[BEEF-vdW] CsBrF₂ [P6₃/mmc]: energy of formation = -1.9 eV/atom
[GGA-PBEsol] CaAu₂GaAl [I-4m2]: volume = 20 Å³/atom
[HISS] TaTiW2 [Fm-3m]: bulk modulus = 243 GPa
[HSE] zincblende AlN, under uniaxial strain of -2% in the [110] direction: calculated smallest direct gap = 5.585 eV, energy relative to the unstrained cell = 4.648 meV/atom, uniaxial stress, positive in tension = -7.186 GPa; vs experimental value: AlN (F-43m): smallest direct gap 5.93 eV (film, spectroscopic ellipsometry)